Rh4CoAl3 (P3m1, #156)
functional: DFT (PBEsol)
lattice constant a: 2.769 Å
lattice constant c: 15.99 Å
density: 8.625 g/cm³
mean distance to the nearest neighbour: 2.507 Å

gamma′-Fe4C, uniaxially strained by +0.8% along [110]
functional: DFT (PBE)
magnetic moment: 1.6 μB/atom

PbSiGe2 (Pmm2, #25)
functional: DFT (PBEsol)
density: 6.079 g/cm³
mean distance to the nearest neighbour: 2.514 Å
lattice constant a: 4.145 Å
lattice constant b: 4.188 Å
lattice constant c: 5.989 Å
mean distance from the Pb site to its 4 nearest neighbours: 2.658 Å

2H-GeC, B4-type starting model
functional: GFN1-xTB (tight binding)
energy relative to the P3m1 structure: 6.39 meV/atom

MoSTe (P3m1, #156), (0001) biaxial strain, ε = +1%
functional: rVV10
volume: 23 Å³/atom

PdSb2 (Pa-3), -2% uniaxial strain along [110]
functional: CHGNet 0.3.0 (machine-learned potential)
volume: 24 Å³/atom
lab value: unstrained PdSb2 (Pa-3): volume = 22.51 Å³/atom (diffraction)

orthorhombic MgSiN2 (Pna21, #33), (010) biaxial strain, ε = +2%
functional: DFT (PBEsol)
hole mass (harmonic mean over directions): 1.443 m_e
energy relative to the unstrained cell: 7.367 meV/atom
mean in-plane stress, positive in tension: 5.694 GPa

Bi2Se (P-3m1, #164), (10-10) biaxial strain, ε = +2.4%
functional: DFT-LDA
density of states within about 0.4 eV of the Fermi level: 0.428 states/eV per atom

Hg4MnB2O6 (Pnnm, #58)
functional: r2SCAN meta-GGA
largest spin moment on one atom: 4.510 μB

ordered NiGe0.25Si0.75 (R3, #146)
functional: DFT-LDA
volume: 11 Å³/atom

ordered Si0.5Sn0.5 (P63mc, #186)
functional: DFT-LDA
bulk modulus: 66 GPa

Pt (Fm-3m)
functional: revPBE
density of states within about 0.2 eV of the Fermi level: 1.929 states/eV per atom
mean Fermi velocity: 3.934 10⁵ m/s